* Ga7Al7SbAs13 in R3: PBEsol theoretical largest Eg near the Fermi energy 0.841 eV, theoretical gap between the highest occupied and lowest unoccupied levels 0.841 eV
* Ga4Al2P5As in Pmm2, neutral gallium-on-phosphorus antisite (site 5 of 5), supercell of 48 atoms: PBEsol (remark: doubtful: the moment doesn't fit the electron count, so bands are partly filled on this k-mesh) theoretical largest Eg near the Fermi energy 0.535 eV, theoretical gap between the highest occupied and lowest unoccupied levels 0.000 eV
* Y4SeSTe4 in Imm2: HSE06@PBE theoretical largest Eg near the Fermi energy 1.535 eV, theoretical gap between the highest occupied and lowest unoccupied levels 1.535 eV
* In2Ga2SSe3 in P3m1: PBE+D3(BJ) theoretical largest Eg near the Fermi energy 0.625 eV, theoretical gap between the highest occupied and lowest unoccupied levels 0.625 eV
* Al4Ga2Te3Se3, 2D sheet: LDA theoretical largest Eg near the Fermi energy 1.530 eV, theoretical gap between the highest occupied and lowest unoccupied levels 1.530 eV
* Ruddlesden-Popper Ba2PbO4 in I4/mmm, Cl substituting for O (next to 2 Pb), 25% Cl: PBEsol theoretical largest Eg near the Fermi energy 0.452 eV, theoretical gap between the highest occupied and lowest unoccupied levels 0.000 eV; vs expt.: undoped Ba2PbO4 (tetragonal, I4/mmm): band gap = 1.7 eV (powder)
* ordered In0.5Ga0.5N in P3m1, neutral indium-on-gallium antisite (site 1 of 4), supercell of 48 atoms: HSE06@PBE theoretical largest Eg near the Fermi energy 1.134 eV, theoretical gap between the highest occupied and lowest unoccupied levels 1.134 eV; vs expt.: In0.5Ga0.5N (alloy, wurtzite, P63mc): band gap = 1.75 eV (film, 295 K, optical absorption)
* ordered In0.25Ga0.75S in P3m1, bromine on the sulfur site (site 3 of 4), 1-in-16 replacement: HSE06 theoretical largest Eg near the Fermi energy 1.242 eV, theoretical gap between the highest occupied and lowest unoccupied levels 0.000 eV
* ordered Ga0.125Al0.875As in P-4m2, silicon on the aluminum site (site 3 of 3), 1-in-14 replacement: AM05 theoretical largest Eg near the Fermi energy 1.406 eV, theoretical gap between the highest occupied and lowest unoccupied levels 0.000 eV
* In3GaTeSe3 in P3m1: HSE06 theoretical largest Eg near the Fermi energy 0.932 eV, theoretical gap between the highest occupied and lowest unoccupied levels 0.932 eV
* Ba2BiTaO6 in Pm: revPBE theoretical largest Eg near the Fermi energy 2.127 eV, theoretical gap between the highest occupied and lowest unoccupied levels 2.127 eV; vs expt.: Ba2BiTaO6 (R-3): band gap = 3.2 eV (film, 40 nm, optical absorption)
* MoSeTe in P-6m2: rev-vdW-DF2 theoretical largest Eg near the Fermi energy 0.500 eV, theoretical gap between the highest occupied and lowest unoccupied levels 0.500 eV